Simulation summary

Task: estimate the DFT-LDA result for SrPd2P2 (space group No. 69).
Answer: density of states within about 0.4 eV of the Fermi level 0.380 states/eV per atom

Task: estimate the GGA-PBEsol result for TiNbCN (space group P3m1).
Answer: resistivity times mean free path, ρλ (mean over directions) 10.15 10⁻¹⁶ Ω m², resistivity times mean free path, ρλ (in the basal plane) 9.235 10⁻¹⁶ Ω m², resistivity times mean free path, ρλ (along c) 12.65 10⁻¹⁶ Ω m², Poisson's ratio (Hill average) 0.314, longitudinal speed of sound in a polycrystal 8.124 km/s and transverse speed of sound in a polycrystal 4.233 km/s
Experimentally, TiNbCN (alloy, Fm-3m) has a Poisson's ratio of 0.22 (sound velocity).

Q: What does GGA-PBEsol give for TiVCN (space group No. 156)?
A: The elastic constant C12 is 165.4 GPa, the elastic constant C13 is 119.7 GPa, the elastic constant C33 is 749.5 GPa, the elastic constant C44 is 96.18 GPa, the largest spin moment on one atom is 0.208 μB and the Drude plasma energy (mean over directions) is 3.633 eV.

Task: estimate the GGA-PBEsol result for zinc-blende SiGe (space group F-43m) (-0.5% biaxial strain in the (001) plane).
Answer: Poisson's ratio (Hill average) 0.219, longitudinal speed of sound in a polycrystal 6.359 km/s, transverse speed of sound in a polycrystal 3.814 km/s and elastic Debye temperature 454.7 K

Q: What does Stillinger-Weber (force field) give for CdZnSe2 (space group No. 115)?
A: The volume is 25.1 Å³/atom.

Q: What does DFT-LDA give for AlSb?
A: The volume is 28.8 Å³/atom.
When it is measured, the volume is 28.86 Å³/atom (diffraction).

Task: estimate the GGA-PBEsol result for AuAgIn (space group F-43m).
Answer: elastic Debye temperature 48.34 K

Q: What does r2SCAN meta-GGA give for LiNi2Sn (space group Fm-3m) (on the lattice of MgNi2Sn)?
A: The density of states within about 0.2 eV of the Fermi level is 0.677 states/eV per atom, the mean Fermi velocity is 4.686 10⁵ m/s, the spin polarisation near the Fermi level is -26.62 % and the largest spin moment on one atom is 0.185 μB.